DFT results

* HfMoO4 in I4_1/amd: PET-OMat-S (machine-learned potential) bulk modulus B_0 258 GPa
* Ru2Co2CuAl5 in P4/mmm, (110) surface, 6.3 Å film: GGA-PBEsol computed band-gap energy 0.00 eV
* Mg2Au3Bi in P4/mmm, (101) surface, 12.7 Å film: r²SCAN mean NN distance 2.798 Å, vertical distance between the film's topmost and bottommost nuclei 11.23 Å, shortest interatomic contact 2.675 Å
* MgSc2Pd3 in P4/mmm, V_Sc⁰ defect, 24-atom cell, from the pure elements: optB86b-vdW (remark: doubtful: it includes the strain energy of another functional's geometry) E_f 2.81 eV
* Y3ZnGa3Ge2 in P-62m, (10-10) surface, 12.2 Å film: HISS work function 2.97 eV
* TaW in P-1, (100) surface, 10.5 Å film: r²SCAN mean NN distance 2.671 Å, vertical distance between the film's topmost and bottommost nuclei 9.053 Å, shortest interatomic contact 2.514 Å
* NbPt6Ni2 in C2/m, (100) surface, 22.0 Å film: HSE (remark: doubtful: it includes the strain energy of another functional's geometry) surface formation energy 1.86 J m-2
* Cu2ZrS3 in C2/m: SevenNet-l3i5 (machine-learned potential) mean atomic volume 18.9 Å^3/atom
* RbSnBi in P6_3mc, O_i⁰ defect, 24-atom cell, from the pure elements: HSE (remark: doubtful: it includes the strain energy of another functional's geometry) E_f -2.33 eV
* SrNiF4, (010) film, about 7 Å thick (on the ordered crystal's own axes), with Cl for the outermost F: HSE12s net spin moment 0.33 μB/atom
* NbW5Mo4 in P4/mmm, (110) surface, 4.5 Å film: r²SCAN+SOC work function 4.59 eV
* Ti6Sn2O in Fm-3m, (111) surface, 4.8 Å film: GGA-PBEsol surface formation energy 1.78 J m-2
* CsMnVCl6 in P312: r²SCAN unit-cell parameter a 6.397 Å, c 7.866 Å, crystal density 2.689 g/cm3, mean NN distance 2.530 Å, shortest interatomic contact 2.397 Å
* chalcopyrite CdSiAs2 in I-42d, Mn_Si defect, 25% Mn: HSE computed widest gap in the density of states around E_F 0.493 eV, computed highest occupied to lowest unoccupied eigenvalue gap 0.000 eV, net magnetic moment of the simulation cell (spin only) 3 μ_B, maximum local spin moment 4.016 μ_B [expt.: undoped CdSiAs2 (I-42d): band gap 1.55 eV]
* Ta2W2S7Se in Cm, P_S defect (site 7 of 7), 1 in 21: rVV10 DOS within ~0.4 eV of E_F 0.373 states/eV per atom
* KNaLi4Ag2I8 in Cm: r²SCAN computed band-gap energy 3.39 eV
* In6GaP4As3 in Cm, V_As⁰ defect (site 1 of 3), 28-atom cell, from the pure elements: HSE (remark: doubtful: it includes the strain energy of another functional's geometry) E_f 3.16 eV
* Y4ScCu5 in P4/mmm, (110) surface, 7.2 Å film: HSE12 computed band-gap energy 0.00 eV
* Fe3C-type Pt3Si, (001) surface, 11.0 Å film: r²SCAN surface formation energy 1.78 J m-2
* fcc Cu, Ta_Cu defect, 1 in 27: optPBE-vdW DOS within ~0.4 eV of E_F 0.453 states/eV per atom
* Heusler MnCo2Sn, Bi_Sn defect, 1 in 8: r²SCAN (remark: doubtful) net magnetic moment of the simulation cell (spin only) 42.1 μ_B
* SrPd2Au4 in I4/mmm: GGA-PBEsol C33 215.8 GPa, C44 32.92 GPa, Poisson's ratio (Hill) 0.361, aggregate compressional wave velocity V_P 3.604 km/s, transverse wave speed c_T in a polycrystalline solid 1.682 km/s, elastic Debye temperature θ_D 212.9 K
* Hf2S in P63/mmc, I substituting for S, 1 in 8: HSE (remark: doubtful: it includes the strain energy of another functional's geometry) ΔE_sub 4.19 eV
* Cs2PoCl2Br4 in I4/mmm, (101) surface, 18.8 Å film: r²SCAN surface formation energy 0.07 J m-2
* Al5P2Sb3 in Imm2, V_Sb⁰ defect (site 1 of 2), 30-atom cell: r²SCAN+rVV10 net magnetic moment of the simulation cell (spin only) 1 μ_B, maximum local spin moment 0.122 μ_B
* ZnHfN2 in I-42d, (110) surface, 8.3 Å film: HSE computed smallest direct gap 2.328 eV
* W2Al, (11-20)-oriented film, about 13 Å thick ({110} on the underlying cubic axes): HSE work function 5.05 eV
* Ti2TaCu6 in P6/mmm, Li_Cu defect, 16.7% Li: r²SCAN DOS within ~0.4 eV of E_F 0.572 states/eV per atom
* Y4Pd3Cu in Pmm2, neutral Cu-on-Y antisite (next to 2 Cu and 5 Pd), 32-atom cell: HSE DOS within ~0.4 eV of E_F 0.563 states/eV per atom
* Y2Au3Ge in Pmm2: GGA-PBEsol mean atomic volume 20.5 Å^3/atom
* Zr2CoS4 in Cm: r²SCAN unit-cell parameter a 13.22 Å, b-axis length 3.663 Å, c 6.322 Å, β angle of the conventional unit cell 117.9 deg
* Mg6LaCu2 in P4/mmm, Mg_La⁰ defect, 72-atom cell, from the pure elements: r²SCAN E_f 1.46 eV